DFT results

PBEsol predicts that MgHN [Ama2] has a mean atomic volume of 9.5 Å³/atom. Experiment gives MgHN (P6/m) a volume of 11.87 Å³/atom (300 K, diffraction).

TPSS gives NbTa [P2₁/m] a mean atomic volume of 17.9 Å³/atom.

r2SCAN predicts that MoW₅ [P3̄m1] has a mean atomic volume of 15.9 Å³/atom.

MACE-MPA-0 (machine-learned potential) predicts that γ-CsPbI3 [Pnma] (-1% biaxial strain in the (001) plane) has a mean atomic volume of 48.1 Å³/atom. Experimentally, unstrained CsPbI3 (Pnma) has a volume of 44.51 Å³/atom (295 K, diffraction).

rev-vdW-DF2 predicts that AuYSe₂ [C2/m] has a mean atomic volume of 30.0 Å³/atom.

r²SCAN+SOC predicts that SnPt₅Sb [P4/mmm] has a mean atomic volume of 17.6 Å³/atom.

PET-OMAD-S+D3(BJ) (machine-learned potential) predicts that TeSeO₆ [R3̄] has a mean atomic volume of 10.6 Å³/atom.

MACE-MPA-0 (machine-learned potential) predicts that AuPdBa₂P₂ [P6̄m2] (P = 6 GPa) has a mean atomic volume of 23.4 Å³/atom.

r2SCAN gives KAuSe2 [P4/mbm] a mean atomic volume of 27.9 Å³/atom. In experiments on it, the volume is 27.16 Å³/atom (diffraction).

r2SCAN predicts that TaInO₄ [C2/m] (uniaxially strained by -0.75% along [010]) has a mean atomic volume of 14.2 Å³/atom. In the lab, unstrained TaInO4 (P2/c) shows a volume of 11.98 Å³/atom (diffraction).

PBEsol predicts that Al7P2As5 [R3m] has a mean atomic volume of 22.1 Å³/atom.

EAM (force field) predicts that CuPd₄ [I4/mmm] has a mean atomic volume of 14.2 Å³/atom.

r²SCAN+SOC gives Ta₅C₂Ge₂Sn [R3m] a mean atomic volume of 17.9 Å³/atom.

HSE06 predicts that Sc₄As₃S [Cmmm] has a mean atomic volume of 19.7 Å³/atom.

MACE-MPA-0+D3(BJ) (machine-learned potential) gives LiSr2AgO4 [P4/mmm] (-3% uniaxial strain along [001]) a mean atomic volume of 13.7 Å³/atom.

r²SCAN+D3(BJ) gives GaInO₃ [Cmc2₁] a mean atomic volume of 12.3 Å³/atom. In the lab, GaInO3 (P63/mmc) shows a volume of 11.42 Å³/atom (diffraction).

rev-vdW-DF2 gives zeta′-SnAu₅ (P = 20 GPa) a mean atomic volume of 16.5 Å³/atom. In experiments on SnAu5 (R32) at ambient pressure, the volume is 17.88 Å³/atom (diffraction).

HSE06 gives GaCo₂Ta [Fm3̄m] (biaxially strained by -2.4% in the (001) plane) a mean atomic volume of 12.8 Å³/atom. When unstrained GaCo2Ta (Fm-3m) is measured, the volume is 12.99 Å³/atom (diffraction).

PET-OMat-S (machine-learned potential) gives AlZnCuAu [F4̄3m] a mean atomic volume of 14.7 Å³/atom.

AM05 gives NiIr₅ [P4/mmm] a mean atomic volume of 13.4 Å³/atom.

PBEsol predicts that Al₂PtNi [P4/mmm] (uniaxially strained by -0.8% along [001]) has a mean atomic volume of 13.1 Å³/atom.

PET-OMat-S (machine-learned potential) gives AlZnAsS [R3m] a mean atomic volume of 22.0 Å³/atom.

r²SCAN-L predicts that PdBaGe₃ [I4mm] has a mean atomic volume of 22.2 Å³/atom.

rVV10 gives Sn₂AgIrMg₄ [P6̄m2] a mean atomic volume of 21.0 Å³/atom.